Computed values

PBEsol+DMFT gives Bi substituting for Ti in orthorhombic LaTiO3 (Pnma) (1 in 8) a maximum long-time d-shell magnetic moment in the paramagnetic phase of 0.697 μ_B and a largest instantaneous d-shell magnetic moment of 1.369 μ_B.

r2SCAN predicts that triclinic AlGaMgS3Te (P1, triclinic) has a G_Hill of 21.83 GPa, a VRH-averaged elastic modulus E of 55.77 GPa, a ν_H of 0.277, a polycrystalline longitudinal sound velocity of 4.623 km s⁻¹, an aggregate shear-wave velocity V_S of 2.567 km s⁻¹ and a θ_D^el of 292.4 K.

HSE06 predicts that P substituting for Si in GeSiCSn (Pmc21) (1 in 8) has a substitution energy of 0.96 eV.

r2SCAN gives Au substituting for Pd (site 1 of 4) in CoPdNi (P3m1) (8.33% Au) a unit cell dimension a of 2.615 Å, a length of lattice vector c of 25.10 Å, a ⟨d⟩ from the doped site to its 12 NNs of 2.656 Å and a volumetric strain based on volume per atom of 0.748 %.

HSE06 predicts that tetragonal TiMg (P4/nmm, tetragonal) (remark: doubtful: it includes the strain energy of another functional's geometry) has an E_f of 0.03 eV per atom.

HSE06 gives Ba substituting for Cs (BaCs) (14-fold site) in rhombohedral CuCs5As2 (R-3m, rhombohedral) (sublattice concentration 1/20) (remark: doubtful) a calculated widest DOS gap near the Fermi level E_F of 0.546 eV and a calculated HOMO-LUMO gap of 0.271 eV.

PBEsol gives the (0001) surface plane of hexagonal Ta3S4 (P63/m, hexagonal) (thickness t = 6.6 Å) a surface energy of 1.19 J m-2.

HSE06 predicts that H substituting for O (HO) in rhombohedral GaLaO3 (sublattice concentration 1/18) (remark: doubtful: the k-mesh, or the interpolation on it, may be too coarse) has a calculated widest DOS gap near the Fermi level E_F of 4.330 eV. When undoped GaLaO3 (Pnma) is measured, the band gap is 4.4 eV.

r2SCAN+SOC gives the (100) surface plane of tetragonal CuAuSrGe2 (I-4m2, tetragonal) (thickness t = 10.9 Å) a WF of 3.94 eV.

r2SCAN gives a neutral Ge antisite on the Mg site (GeMg) in antifluorite Mg2Ge (24-site supercell) an average nearest-neighbor outward relaxation at the defect site of 0.014 Å and a greatest distance moved by any host atom of 0.014 Å.

LDA gives the (110) surface plane of tetragonal Ga4InIr5 (P4/mmm, tetragonal) (thickness t = 8.5 Å) a WF of 5.14 eV.

r2SCAN+D4 gives the (101) surface plane of tetragonal ThAsS (P4/nmm, tetragonal) (thickness t = 10.7 Å) (remark: doubtful) an average DOS within approximately ±0.2 eV of the Fermi level of 0.260 states/eV per atom.

PET-OMat-S+D3(BJ) (machine-learned potential) gives Y substituting for Zr (YZr) in hexagonal ZrS2 (P63mc, hexagonal) (sublattice concentration 1/8) a substitution energy of 0.46 eV.

HSE06 gives the (11-20) surface plane of hexagonal AlZn4Pt2Si (P-6m2, hexagonal) (thickness t = 4.2 Å) (remark: doubtful: it includes the strain energy of another functional's geometry) a surface energy of 1.32 J m-2.

LDA gives Sb substituting for Sn (SbSn) in orthorhombic Sn2TlBr5 (Fmmm, orthorhombic) (sublattice concentration 1/8) (remark: doubtful: it includes the strain energy of another functional's geometry) a substitution energy of 1.88 eV.

mBEEF gives Sc3Pt7Si4 (P-1) an average DOS within approximately ±0.4 eV of the Fermi level of 0.417 states/eV per atom.

PBEsol gives the (11-20) surface plane of rhombohedral Al3InAs3Sb (R3m, rhombohedral) (thickness t = 4.2 Å) a surface energy of 0.54 J m-2.

PBEsol predicts that trigonal ScK2CsP2O8 (P-3m1, trigonal) has a calculated widest DOS gap near the Fermi level E_F of 4.242 eV and a calculated HOMO-LUMO gap of 4.242 eV.

PET-OMat-S (machine-learned potential) predicts that a neutral Ag interstitial in Ba2Ag4BiAs3 (P-4m2) (30-atom cell, from the pure elements) has an energy of formation of 1.27 eV.

PBEsol gives the (010) surface plane of monoclinic MoSc5N6 (C2/m, monoclinic) (thickness t = 4.7 Å) a surface energy of 2.88 J m-2.

r2SCAN predicts that a (100) film of HfPd2Au6 (about 12 Å thick (on the ordered crystal's own axes)) has an average DOS within approximately ±0.2 eV of the Fermi level of 0.428 states/eV per atom.

PBEsol predicts that monoclinic Al8Pd4FeMn (P2/m, monoclinic) has an E_f of -0.63 eV per atom.

r2SCAN predicts that a neutral S vacancy (VS) (site 1 of 8) in triclinic HgCd3S4 (P1, triclinic) (32 atoms per supercell, pure elements as reference) has an energy of formation of 1.91 eV.

PBEsol gives Sc substituting for Ta in TaFeAs (Pnma) (1 in 8) a substitution energy of -1.33 eV.

LDA predicts that monoclinic Hg3SSe2 (Cc, monoclinic) (remark: doubtful: it includes the strain energy of another functional's geometry) has an E_f of -0.21 eV per atom.

r2SCAN gives Al substituting for B (Al_B) in hexagonal V5BGe3 (P63/mcm, hexagonal) (sublattice concentration 1/4) a substitution energy of 2.20 eV.

MACE-MPA-0 (machine-learned potential) gives orthorhombic BiSnSc4 (Imma, orthorhombic) an aggregate shear-wave velocity V_S of 2.357 km s⁻¹ and a θ_D^el of 268.9 K.

MS-PBEl gives triclinic Hf5N2 (P-1, triclinic) an average DOS within approximately ±0.4 eV of the Fermi level of 0.569 states/eV per atom.

PET-OMat-S (machine-learned potential) predicts that a neutral Al vacancy (VAl) (next to 8 Al, 3 Nb and 1 Ti) in monoclinic Al9WNbTi (Cm, monoclinic) (36 atoms per supercell, pure elements as reference) has an energy of formation of 2.03 eV.

PBEsol gives monoclinic RuTi12Si23 (P2, monoclinic) an average DOS within approximately ±0.4 eV of the Fermi level of 0.424 states/eV per atom.

HLE17 predicts that the (100) surface plane of tetragonal Al2Ga3As2Sb3 (I-4m2, tetragonal) (thickness t = 4.2 Å) (remark: doubtful: the cells may differ in a second way, such as a distortion that only some of them made, so their differences needn't come from the stated change) has an ionization potential of 6.10 eV.

BEEF-vdW predicts that a neutral Ga antisite on the Cu site (GaCu) in monoclinic Ga8Cu4Y (C2/m, monoclinic) (26 atoms per supercell, pure elements as reference) (remark: doubtful: it includes the strain energy of another functional's geometry) has an energy of formation of 1.20 eV.